Simulation summary

Task: estimate the r²SCAN+rVV10 result for Ag6Te (P4/mmm).
Answer: mass density 9.24 g/cm^3, energy above the lowest-energy combination of other phases 79 meV atom⁻¹, E_coh per atom 3.03 eV per atom and DOS at E_F 0.29 per eV per atom

Q: What does r²SCAN+D4 give for PSI₃ (No. 11)?
A: The mean atomic volume is 43 Å³/atom.

Q: What does r²SCAN give for SrBeO2 (C2/c) (no spin)?
A: The mass density is 4.67 g/cm^3 and the E_coh per atom is 5.80 eV per atom.

Q: What does PBE give for bismuth(III) telluride (Bi₂Te₃) (No. 70)?
A: The mean atomic volume is 38 Å³/atom.
In the lab, Bi2Te3 (R-3m) shows a volume of 33.87 Å³/atom (diffraction).